First-principles data

crystal & symmetry & expt. & functional & remark & result \\
\hline
monoclinic SnIrSe & P2₁/c & - & HSE06 & - & calculated lowest direct bandgap 1.37 eV \\
HgSn(BO3)2 & R-3 & - & HSE06 & - & calculated lowest direct bandgap 3.82 eV; calculated electronic band gap Eg with SOC included 3.48 eV; ρ 6.57 g/cc; energy above the convex hull of competing phases 26 meV/atom \\
triclinic Sn₂Si₂O₇ & P1̄ & - & HSE06 & - & calculated lowest direct bandgap 4.08 eV; calculated electronic band gap Eg with SOC included 4.03 eV \\
orthorhombic Dy₃GaS₆ & Cmc2₁ & band gap 2.8 eV (powder, optical absorption edge) & HSE06+D3 & 4f levels left out & calculated lowest direct bandgap 2.95 eV \\
orthorhombic ScMoO₄ & Pbcn & - & r2SCAN0 & - & calculated lowest direct bandgap 2.66 eV; ρ 5.01 g/cc; energy above the convex hull of competing phases 28 meV/atom \\
Na2NpSe3 & C2/m & - & HSE06 & - & calculated lowest direct bandgap 2.27 eV \\
orthorhombic Ca₃Nb₂O₈ & Cmce & Ca3Nb2O8 (phase not stated): density 4.23 g/cm³ & HSE06 & - & calculated lowest direct bandgap 6.24 eV; ρ 3.64 g/cc; energy above the convex hull of competing phases 36 meV/atom \\
double perovskite La₂MgSnO₆ & - & - & HSE06 & - & calculated lowest direct bandgap 6.02 eV \\
tetragonal Na₅Nd₄Ge₄O₁₆F & I4̄ & - & r2SCAN+rVV10 & 4f levels left out & calculated lowest direct bandgap 4.57 eV \\
LaSiBO5 & P31 & - & HSE06 & - & calculated lowest direct bandgap 7.24 eV; calculated electronic band gap Eg with SOC included 7.23 eV; ρ 4.65 g/cc; energy above the convex hull of competing phases -23 meV/atom \\
monoclinic Cd₃(AsO₄)₂ & P2₁/c & - & HSE06 & - & calculated lowest direct bandgap 3.43 eV \\
hexagonal Ga₂BP₃O₁₂ & P6₃/m & - & r2SCANh & - & calculated lowest direct bandgap 6.96 eV; ρ 3.62 g/cc; energy above the convex hull of competing phases 17 meV/atom \\